Calculated properties

- SrCo2Al9 [P6/mmm, no. 191]: r²SCAN highest phonon frequency 481 cm-1, mean phonon frequency 248 cm-1, Debye temperature of the mean phonon frequency 476 K, widest phonon gap 110 cm-1, zero point energy 46.1 meV/atom, isochoric specific heat at 298 K 0.586 J/(g K); vs experiment: Debye temperature 436 K (calorimetric, relaxation calorimetry)
- CdBeO2 [I-42d]: r²SCAN highest phonon frequency 858 cm-1, highest longitudinal phonon frequency at gamma 858 cm-1, mean phonon frequency 422 cm-1, Debye temperature of the mean phonon frequency 809 K, widest phonon gap 0 cm-1, zero point energy 78.4 meV/atom
- Ba2Zr6BCl17 [I4/m, no. 87]: r2SCAN+rVV10 highest phonon frequency 663 cm-1, mean phonon frequency 194 cm-1, Debye temperature of the mean phonon frequency 373 K, widest phonon gap 292 cm-1, zero point energy 36.1 meV/atom, isochoric specific heat at 298 K 0.413 J/(g K)
- NaBaIrH6 [F-43m, no. 216]: r²SCAN highest phonon frequency 2038 cm-1, mean phonon frequency 774 cm-1, Debye temperature of the mean phonon frequency 1486 K, widest phonon gap 689 cm-1, zero point energy 144.0 meV/atom, isochoric specific heat at 298 K 0.317 J/(g K)
- Y4Sb3 [I-43d, no. 220]: r2SCAN+rVV10 highest phonon frequency 175 cm-1, mean phonon frequency 120 cm-1, Debye temperature of the mean phonon frequency 230 K, widest phonon gap 7 cm-1, zero point energy 22.3 meV/atom, isochoric specific heat at 298 K 0.235 J/(g K)
- Hg(OH)F [P2_12_12_1, no. 19]: r²SCAN highest phonon frequency 2970 cm-1, highest longitudinal phonon frequency at gamma 2970 cm-1, mean phonon frequency 589 cm-1, Debye temperature of the mean phonon frequency 1129 K, widest phonon gap 1573 cm-1, zero point energy 109.5 meV/atom
- Ba2TiO3(TeO3) [R3, no. 146]: r²SCAN highest phonon frequency 794 cm-1, highest longitudinal phonon frequency at gamma 794 cm-1, mean phonon frequency 273 cm-1, Debye temperature of the mean phonon frequency 523 K, widest phonon gap 44 cm-1, zero point energy 50.7 meV/atom
- D0a TaNi3: r²SCAN highest phonon frequency 287 cm-1, mean phonon frequency 188 cm-1, Debye temperature of the mean phonon frequency 360 K, widest phonon gap 0 cm-1, zero point energy 34.9 meV/atom, isochoric specific heat at 298 K 0.260 J/(g K)
- SmPd2Ge2 [I4/mmm, no. 139]: r²SCAN highest phonon frequency 259 cm-1, mean phonon frequency 133 cm-1, Debye temperature of the mean phonon frequency 254 K, widest phonon gap 25 cm-1, zero point energy 24.7 meV/atom, isochoric specific heat at 298 K 0.236 J/(g K)
- luzonite Ga3AlAs4: r²SCAN highest phonon frequency 373 cm-1, highest longitudinal phonon frequency at gamma 370 cm-1, mean phonon frequency 196 cm-1, Debye temperature of the mean phonon frequency 377 K, widest phonon gap 68 cm-1, zero point energy 36.5 meV/atom
- epsilon-InSe [P-6m2, no. 187]: r2SCAN+rVV10 highest phonon frequency 228 cm-1, mean phonon frequency 131 cm-1, Debye temperature of the mean phonon frequency 252 K, widest phonon gap 37 cm-1, zero point energy 24.4 meV/atom, isochoric specific heat at 298 K 0.247 J/(g K); vs experiment: InSe (hexagonal): Debye temperature 190 K
- ScGa2AlO6 [C2/c, no. 15]: r²SCAN highest phonon frequency 816 cm-1, highest longitudinal phonon frequency at gamma 816 cm-1, mean phonon frequency 411 cm-1, Debye temperature of the mean phonon frequency 789 K, widest phonon gap 0 cm-1, zero point energy 76.5 meV/atom
- InGeF7 [P21]: r²SCAN highest phonon frequency 724 cm-1, highest longitudinal phonon frequency at gamma 724 cm-1, mean phonon frequency 311 cm-1, Debye temperature of the mean phonon frequency 598 K, widest phonon gap 44 cm-1, zero point energy 57.9 meV/atom
- Mn6OF11 [C2, no. 5]: r2SCAN+U (remark: may be too low, without LO-TO splitting) highest phonon frequency 542 cm-1
- BiAlCrO6 [P4_2nm, no. 102]: r²SCAN highest phonon frequency 760 cm-1, mean phonon frequency 397 cm-1, Debye temperature of the mean phonon frequency 762 K, widest phonon gap 15 cm-1, zero point energy 73.9 meV/atom, isochoric specific heat at 298 K 0.426 J/(g K)
- Ca4DyO(BO3)3 [Cm, no. 8]: r²SCAN highest phonon frequency 1369 cm-1, highest longitudinal phonon frequency at gamma 1365 cm-1, mean phonon frequency 465 cm-1, Debye temperature of the mean phonon frequency 891 K, widest phonon gap 280 cm-1, zero point energy 86.4 meV/atom
- cubic spinel CoFe2O4: r2SCAN+U highest phonon frequency 659 cm-1, mean phonon frequency 353 cm-1, Debye temperature of the mean phonon frequency 677 K, widest phonon gap 12 cm-1, zero point energy 65.6 meV/atom, isochoric specific heat at 298 K 0.576 J/(g K)
- Ba3CaPdO6 [R-3c, no. 167]: r²SCAN highest phonon frequency 564 cm-1, highest longitudinal phonon frequency at gamma 564 cm-1, mean phonon frequency 272 cm-1, Debye temperature of the mean phonon frequency 522 K, widest phonon gap 10 cm-1, zero point energy 50.6 meV/atom
- CdGaAsS [R3m]: r²SCAN highest phonon frequency 355 cm-1, highest longitudinal phonon frequency at gamma 355 cm-1, mean phonon frequency 178 cm-1, Debye temperature of the mean phonon frequency 341 K, widest phonon gap 15 cm-1, zero point energy 33.1 meV/atom
- Ba2PbB6O12 [R-3c, no. 167]: r²SCAN highest phonon frequency 1528 cm-1, mean phonon frequency 559 cm-1, Debye temperature of the mean phonon frequency 1072 K, widest phonon gap 185 cm-1, zero point energy 103.9 meV/atom, isochoric specific heat at 298 K 0.432 J/(g K)
- RbNd2CuS4 [Cmcm, no. 63]: r²SCAN highest phonon frequency 328 cm-1, highest longitudinal phonon frequency at gamma 327 cm-1, mean phonon frequency 163 cm-1, Debye temperature of the mean phonon frequency 312 K, widest phonon gap 29 cm-1, zero point energy 30.3 meV/atom
- BaTaNbS6 [P3, no. 143]: r2SCAN+rVV10 highest phonon frequency 406 cm-1, mean phonon frequency 200 cm-1, Debye temperature of the mean phonon frequency 383 K, widest phonon gap 35 cm-1, zero point energy 37.2 meV/atom, isochoric specific heat at 298 K 0.337 J/(g K)
- NaInS2 [R-3m]: r²SCAN highest phonon frequency 316 cm-1, highest longitudinal phonon frequency at gamma 316 cm-1, mean phonon frequency 179 cm-1, Debye temperature of the mean phonon frequency 343 K, widest phonon gap 0 cm-1, zero point energy 33.2 meV/atom
- β-Mn3Al9Si: r²SCAN highest phonon frequency 429 cm-1, mean phonon frequency 259 cm-1, Debye temperature of the mean phonon frequency 497 K, widest phonon gap 30 cm-1, zero point energy 48.2 meV/atom, isochoric specific heat at 298 K 0.650 J/(g K)